## PbCdTe2 (P-4m2)
PBEsol results
remark: without LO-TO splitting
highest-frequency Γ mode without LO–TO splitting: 133 cm⁻¹

## YSc4N5 (I4/m), +2% biaxial strain in the (110) plane, other dimensions held
PBEsol results
remark: without LO-TO splitting
highest-frequency Γ mode without LO–TO splitting: 551 cm⁻¹

## SnSiO4 (Cmmm), +1.6% biaxial strain in the (001) plane
LDA results
remark: without LO-TO splitting
highest-frequency Γ mode without LO–TO splitting: 814 cm⁻¹

## MgHgS2 (R3m), +1.5% biaxial strain in the (0001) plane
vdW-DF-cx results
remark: without LO-TO splitting
highest-frequency Γ mode without LO–TO splitting: 331 cm⁻¹

## ScSb (Fm3̄m, No. 225), on the lattice of ScBi
PBE results
remark: without LO-TO splitting
highest-frequency Γ mode without LO–TO splitting: 176 cm⁻¹

## tetragonal HfO₂, +3% uniaxial strain along [100]
optB88-vdW results
remark: without LO-TO splitting
highest-frequency Γ mode without LO–TO splitting: 654 cm⁻¹
measured: unstrained HfO2 (P21/c): highest zone-centre phonon = 773 cm⁻¹ (Raman scattering)

## CaSnS₂ (R3̄m, No. 166)
SevenNet-0 (machine-learned potential) results
remark: without LO-TO splitting
highest-frequency Γ mode without LO–TO splitting: 261 cm⁻¹

## Al₅InSb₆ (P31m, No. 157), -2% biaxial strain in the (0001) plane
LDA results
remark: without LO-TO splitting
highest-frequency Γ mode without LO–TO splitting: 330 cm⁻¹

## Sn₃S₂Se (P3̄m1, No. 164)
PBE results
remark: without LO-TO splitting
highest-frequency Γ mode without LO–TO splitting: 217 cm⁻¹

## AgF (Pm3̄m, No. 221)
LDA results
remark: without LO-TO splitting
highest-frequency Γ mode without LO–TO splitting: 184 cm⁻¹
measured: AgF (Fm-3m): zone-centre TO phonon = 176 cm⁻¹ (low temperature)

## Nb2SSe3 (P3m1)
GFN1-xTB (tight binding) results
remark: without LO-TO splitting
highest-frequency Γ mode without LO–TO splitting: 318 cm⁻¹

## MgCdS₂ (P3m1, No. 156), at 8 GPa
LDA results
remark: without LO-TO splitting
highest-frequency Γ mode without LO–TO splitting: 408 cm⁻¹

## GeBiSbS4, sheet
PBEsol results
remark: without LO-TO splitting
highest-frequency Γ mode without LO–TO splitting: 281 cm⁻¹

## MgGeN2 (R-3m), +1% biaxial strain in the (0001) plane
vdW-DF-C09 results
remark: without LO-TO splitting
highest-frequency Γ mode without LO–TO splitting: 648 cm⁻¹

## Heusler LaCu₂In, -4.5% uniaxial strain along [111]
WC results
remark: without LO-TO splitting
highest-frequency Γ mode without LO–TO splitting: 186 cm⁻¹

## Ca6Bi3Br2Cl (P31m)
PET-OMAD-S (machine-learned potential) results
remark: without LO-TO splitting
highest-frequency Γ mode without LO–TO splitting: 214 cm⁻¹

## GeSiO4 (Cmmm)
revPBE+D3(BJ) results
remark: without LO-TO splitting
highest-frequency Γ mode without LO–TO splitting: 882 cm⁻¹

## Mg3Sb2 (P-3m1), -2.25% biaxial strain in the (0001) plane, other dimensions held
MACE-MPA-0+D3(BJ) (machine-learned potential) results
remark: without LO-TO splitting
highest-frequency Γ mode without LO–TO splitting: 267 cm⁻¹

## Sn₂SSe (Pmn2₁, No. 31), at 4 GPa
LDA results
remark: without LO-TO splitting
highest-frequency Γ mode without LO–TO splitting: 255 cm⁻¹

## Zr₃Sn₃N₈ (Imm2, No. 44)
PBE results
remark: without LO-TO splitting
highest-frequency Γ mode without LO–TO splitting: 744 cm⁻¹

## RuCuAl2 (Cmmm)
PET-MAD-S 1.6 (machine-learned potential) results
remark: without LO-TO splitting
highest-frequency Γ mode without LO–TO splitting: 437 cm⁻¹

## InAl₂GaO₆ (R3, No. 146)
PBEsol results
remark: without LO-TO splitting
highest-frequency Γ mode without LO–TO splitting: 678 cm⁻¹

## CuCrTe₂ (P3̄m1, No. 164)
PET-OMat-S (machine-learned potential) results
remark: without LO-TO splitting
highest-frequency Γ mode without LO–TO splitting: 184 cm⁻¹

## HfTiO₄ (P4̄m2, No. 115), on the lattice of HfZrO4
r²SCAN results
remark: without LO-TO splitting
highest-frequency Γ mode without LO–TO splitting: 632 cm⁻¹